First-principles data

r²SCAN gives DyYFe4 in F-43m (remark: 4f moments left out) a largest site-resolved magnetic moment of 2.56 μ_B, a saturation magnetization of 0.89 T, an abs((N_↑ − N_↓)/(N_↑ + N_↓)) at EF of 75 % and an energy advantage of parallel spin alignment over the best alternative arrangement of 77 meV per magnetic atom.
r2SCAN+rVV10 predicts that the (111) surface of CuTiF6 in P-1 has a specific surface energy of 0.37 J/m².
r2SCAN+rVV10 gives Bi₂OS₂ in P4/nmm a bulk elastic modulus of 72 GPa.
r²SCAN predicts that WMn₈Ni₉Al₁₈ (101̄) in C2/m has an electron work function of 4.59 eV.
HSE06 with spin-orbit coupling where it matters, over all directions predicts that Mg₄Mo₂O₉ in C2/c (remark: without spin-orbit coupling) has a conduction-band effective mass of 8.83 m_0.
an estimate of Ce³⁺'s light (r2SCAN+U ΔSCF and a learned potential's force constants) predicts that Y₂ZnS₄ in Pnma has a Ce(III) luminescence Stokes shift (est.) of 0.27 eV and an estimated FWHM of each of the two Ce³⁺ emission bands at 300 K of 205 meV.
r2SCAN+rVV10 predicts that CsAuGeSe₃ in C2/m has a theoretical density of 5.57 g/cc, a decomposition energy ΔEd (compound minus competing phases) of -7 meV atom⁻¹ and a cohesive energy of 3.43 eV atom⁻¹.
r²SCAN predicts that ScMoB₄ in P6/mmm has a Wulff-averaged surface energy of 2.28 J/m², an ECS flatness of 1, a degree of elongation of the equilibrium particle shape of 1.02, a sphericity of the Wulff shape of 0.92 and an E_f of a 5 nm nanoparticle of -0.531 eV atom⁻¹.
r²SCAN predicts that Hf₃C₂N in P3̄m1 has a mean atomic volume of 12.2 A^3/atom.
r²SCAN predicts that an isolated Au impurity in Ir₃B₂ in Fdd2 has a heat of solution of gold on the iridium sublattice of 0.98 eV, a solution energy of Au on the Ir site at saturation of 0.98 eV and a volume change per Au atom substituting for Ir of 2.5 Å^3.
r²SCAN predicts that BaCa₆O(PO₄)₄ in R3̄m has a net spin moment of 0.00 μ_B/atom.
r2SCAN+rVV10 gives zinc-blende GaAs in F4̄3m a ΔE for the lowest-energy site swap of two unlike atoms of 2.66 eV.
r²SCAN predicts that hcp Sc (112̄0) has a specific surface energy of 1.35 J/m².
r²SCAN gives CdGa₄P₄S in R3m an E_f of -0.56 eV atom⁻¹.
r²SCAN gives neutral V_O in SrRuO₄ in I4₁/a (O-rich) a defect formation enthalpy ΔHf of 2.45 eV.
r²SCAN predicts that K2NiF4-type Ca2SiO4 in I4/mmm has a bulk elastic modulus of 171 GPa. As measured, Ca2SiO4 (P21/c) has a bulk modulus of 103 GPa (powder).
r2SCAN+rVV10 predicts that CsYHgTe₃ (011) in Cmcm has a specific surface energy of 0.39 J/m².
r2SCAN+rVV10 gives ullmannite-type NiSbSe a bulk elastic modulus of 101 GPa.
r²SCAN predicts that SrCuBi in P6₃/mmc has a shear modulus of elasticity of 32 GPa and a Young modulus of 78 GPa.
r²SCAN predicts that BaAg₅ (213̄0) in P6/mmm has an electron work function of 3.14 eV.
r²SCAN gives LiRhAl₂ (331) in Fm3̄m a specific surface energy of 1.45 J/m².
a learned potential, on slabs that it relaxed and DFT didn't predicts that Na₃Sr₄Al₅ in P6₃/mmc (face: (0 0 1)) has an area-weighted surface energy of the Wulff shape (MLIP-relaxed slabs, no DFT relaxation) of 0.42 J/m², a Wulff area fraction of the main facet family from slabs relaxed with a machine-learning potential but not with DFT of 48 %, a flatness of the Wulff polyhedron based on surface slabs relaxed only with a machine-learned force field of 2.06, an equilibrium morphology elongation (slabs optimised with an ML potential, not with DFT) of 1, a Wulff particle sphericity Ψ (surface slabs relaxed by a machine-learning force field, not DFT) of 0.85 and an area fraction of {001} facets in the Wulff shape (MLIP-relaxed slabs, no DFT relaxation) of 48.3 %.
r²SCAN gives Ni₃₆Ga₄B₃₂S in Pm (no spin) a theoretical density of 7.35 g/cc, a cohesive energy of 5.40 eV atom⁻¹ and a total DOS at the Fermi energy of 0.309 per eV per atom.
r²SCAN predicts that wurtzite-stannite Cu₂ZnGeS₄ has a theoretical band gap Eg of 0.91 eV. Measurements on it find a band gap of 2.0 eV (orthorhombic).
r2SCAN+rVV10 predicts that In₁₆Nb₁₅MoO₄₈ in P1 has an E_f of -2.27 eV atom⁻¹.
HSEsol predicts that SrMg₁₅Te₈S₈ in C2 has an E_f of -1.29 eV atom⁻¹.
r²SCAN predicts that TlMgF₃ fluoroperovskite (110) has a specific surface energy of 0.59 J/m².
r²SCAN gives SrCeN₂ in R3̄m (remark: no self-trapped carrier was found) a self-trapping energy EST of a hole of 0.00 eV.
r²SCAN gives TaPdGa in P6₃/mmc (no spin) a theoretical density of 12.67 g/cc, a cohesive energy of 5.33 eV atom⁻¹ and a total DOS at the Fermi energy of 0.61 per eV per atom.
r²SCAN predicts that GdZnGa in P6₃/mmc has a theoretical density of 7.92 g/cc, a decomposition energy ΔEd (compound minus competing phases) of 19 meV atom⁻¹, a cohesive energy of 3.39 eV atom⁻¹ and a total DOS at the Fermi energy of 0.52 per eV per atom.
r²SCAN gives Brᵢ in Ba₂Y₂O₅ in C2/m (remark: with the framework broken) a binding energy of a single interstitial Br atom of -2.32 eV.
HSE gives SrTiSi2O7 in P21/c a theoretical band gap Eg of 4.92 eV.